First-principles data

Formula & Space group & System & Method & Remark & Result & measured \\
\hline
Si2GeO6 & No. 5 & - & PBE & - & CBM effective mass 0.54 m0 & - \\
Ga5P2Bi3 & No. 44 & - & PET-OMAD-S (machine-learned potential) & - & compression modulus 50 GPa & - \\
Ti2NbVSe8 & No. 47 & - & LDA & - & magnetic moment 0.07 μ_B/atom & - \\
SrPbSn2O6 & No. 121 & ε_[110] = -1.5%, uniaxial & PBE & - & ⟨ε⊥⟩ 0.398 % & - \\
In2GaAlO4 & No. 187 & - & MACE-MPA-0 (machine-learned potential) & - & single-crystal elastic constant C44 35.37 GPa & - \\
SnPtS4 & - & 2D slab & PBE & - & EA 4.79 eV & - \\
B2 PtAl & Pm-3m & - & PW91 & without LO-TO splitting & highest Γ-point phonon frequency 204 cm^-1 & - \\
Au3CuSn4 & No. 51 & - & PBE & - & N(E) within ~0.4 eV of EF 0.365 states/eV per atom & - \\
SbVN2Cl2 & - & 2D slab, -1.6% in-plane biaxial strain & PBEsol & doubtful & average in-plane stress σ2D (+ tensile, − compressive) -1.969 N/m & - \\
ScSnSbTe4 & - & 2D slab & LDA & doubtful & valence band maximum below the vacuum level 4.54 eV & - \\
L12 CuPt3 & No. 221 & - & PBEsol & - & compression modulus 255 GPa & - \\
layered perovskite K2MnF4 & - & - & PBEsol & - & CBM effective mass 0.53 m0 & - \\
AgCd2AlTe4 & No. 38 & - & r2SCAN & - & formation energy -0.47 eV per atom & - \\
rutile SnO2 & No. 136 & - & PBE & - & average volume per atom 12.8 A^3/atom & volume 11.92 Å³/atom (diffraction) \\
Ba2CaWO6 & I4/m & - & LDA & without LO-TO splitting & highest Γ-point phonon frequency 834 cm^-1 & highest zone-centre phonon 834 cm⁻¹ (powder, Raman) \\
SrCd2Sb2 & P-3m1 & - & LDA & - & frequency of the lowest Γ-point optical mode (negative values denote imaginary frequencies) 48.67 cm^-1 & - \\
Ga5ScN6 & No. 146 & lattice fixed to that of Ga5AlN6 & PBEsol & - & frequency of the lowest Γ-point optical mode (negative values denote imaginary frequencies) 132.5 cm^-1 & - \\
Eu3Pd7C2 & No. 166 & - & PBE+U & - & formation energy -0.25 eV per atom & - \\
K2BaSi4 & No. 46 & - & HSEsol & - & theoretical smallest direct gap 1.844 eV & - \\
Pb5STe4 & No. 139 & [001]–[100] shear strain: +2.25% & PBE & doubtful & CBM effective mass 0.17 m0 & - \\
Ni2CuAl3 & No. 6 & (100) biaxial strain, ε = -0.75% & EAM (force field) & doubtful: it relaxed to a cell whose proportions differ from the given one's by over 8% & strain energy 0.621 meV per atom; avg. in-plane stress (+ = tension) -0.920 GPa & - \\
C15 NaPt2 & No. 227 & at 2.5 gigapascals & rSCAN & - & average volume per atom 17.4 A^3/atom & NaPt2 (Fd-3m) at ambient pressure: volume 17.45 Å³/atom (diffraction) \\
AgAl3 & No. 65 & ε_[010] = +0.8%, uniaxial & PBEsol & - & maximum distance from Al to its first-shell neighbors 2.875 Å & - \\
ZrHfO4 & No. 115 & - & GLLB-SC & - & theoretical band gap 7.40 eV & - \\
TlAlSb2 & No. 115 & [100]–[001] shear strain: +1.5% & LDA & - & theoretical band gap 0.00 eV & - \\
In2GaAl2N5 & No. 8 & - & PBE & - & theoretical band gap 1.08 eV & - \\
In3P2As & No. 156 & under biaxial strain of +2% in the (0001) plane, other dimensions fixed & r2SCAN & - & theoretical smallest direct gap 0.660 eV & - \\
RbYS2 & No. 166 & (11-20) biaxial strain, ε = -2% & PBE & - & strain energy 6.763 meV per atom; avg. in-plane stress (+ = tension) -1.957 GPa & - \\
TaNbN2 & No. 174 & ε_[0001] = +2%, uniaxial & PBE & - & N(E) within ~0.4 eV of EF 0.144 states/eV per atom; strain energy 7.775 meV per atom; uniaxial stress (tension positive) 10.28 GPa & - \\
SrRuS3 & Pm-3m & - & PBE & - & N(E) within ~0.2 eV of EF 0.695 states/eV per atom; near-EF spin polarization -36.96 %; maximum spin magnetic moment on a single atom 1.592 μB & - \\
MgZnO2 & P3m1 & P3m1 order with 33% unlike pairs & MACE-MPA-0 (machine-learned potential) & - & average volume per atom 12.3 A^3/atom & - \\
Ag4SbAs & No. 99 & - & PBE+D3(BJ) & - & N(E) within ~0.2 eV of EF 0.419 states/eV per atom & - \\